Calculated properties

Within DFT-PBEsol, a substitutional Hf impurity at the Y site (Hf_{Y}) in M'-yttrium tantalate [P2/c] (25% Hf doping) is found to have a cell parameter a of 5.057 Å, a unit-cell parameter b of 5.345 Å, a c-axis lattice parameter of 5.247 Å and an avg. dopant–NN distance (8 neighbors) of 2.197 Å. KAlMo2O8 [P-3m1] was studied in DFT-r2SCAN, where its cell parameter a equals 5.555 Å, its c-axis lattice parameter equals 7.002 Å, its density equals 3.425 g/cm3, its nearest-neighbor distance averaged over all atoms equals 1.858 Å and its shortest interatomic distance d_min equals 1.727 Å. In the lab, it shows a = 5.545, c = 7.07 Å and a density of 3.42 g/cm³ (directly measured density).